Simulation summary

Task: estimate the PBEsol result for CdTiPAs in R3m, No. 160.
Answer: elastic constant C13 49.39 GPa, elastic constant C33 63.01 GPa and elastic constant C44 6.37 GPa

Q: What does HSE06 give for KAgTe(100) in P4/nmm, No. 129 (14.2 Å slab)?
A: The theoretical band gap is 1.63 eV.

Task: estimate the PBE result for BaCuCoAs2(100) in I-4m2, No. 119 (8.3 Å slab).
Answer: net moment 0.17 μB per atom

Task: estimate the PBEsol result for Y2ScInN4(11-20) in R-3m, No. 166 (5.0 Å slab) (remark: doubtful: it includes the strain energy of another functional's geometry).
Answer: surface energy 2.53 J/m²

Q: What does PET-MAD-S 1.6 (machine-learned potential) give for an ultrathin sheet of Cu2Sb2Se5 in P-3m1, No. 164 (number of layers: 1) (remark: doubtful: it includes the strain energy of another functional's geometry)?
A: The energy of formation is -0.16 eV per atom.

Task: estimate the PBEsol result for Ru3Ga4(001) in C2/m, No. 12 (9.6 Å slab).
Answer: density of states within about 0.2 eV of the Fermi level 0.891 states/eV per atom

Q: What does PBE give for a C-on-N substitution in a sheet of BN (11.1% C-doped)?
A: The electron affinity is 4.88 eV.

Q: What does rev-vdW-DF2 give for a P-on-S substitution (next to 3 Mo) in TiMoS2Te2 in P3m1, No. 156 (1-in-8 replacement)?
A: The density of states within about 0.4 eV of the Fermi level is 0.530 states/eV per atom.

Task: estimate the PBEsol result for Ti4PdPt3Sn3Si in R3m, No. 160.
Answer: hole mass (harmonic mean over directions) 0.771 m_e and energy of mixing from Ti4PdPt3Sn4 and Ti4PdPt3Si4 in the P-43m structure 12.77 meV/atom

Q: What does HSE06@PBE give for alpha-cristobalite SiO2(001) in P43212, No. 96 (5.3 Å slab)?
A: The theoretical band gap is 5.29 eV.
As measured, bulk SiO2 (amorphous) has a band gap of 8.9 eV (approximate).

Task: estimate the LDA result for a sheet of In3Ga3Se2Te4 in Cm (1 layer) (remark: doubtful).
Answer: electron affinity 4.20 eV

Q: What does PBEsol give for Ag2GeS3(100) in Cmc21, No. 36 (11.7 Å slab)?
A: The theoretical smallest direct gap is 1.072 eV.
Experiment gives bulk Ag2GeS3 (Cmc21) a smallest direct gap of 2.13 eV (powder, UV-vis diffuse reflectance).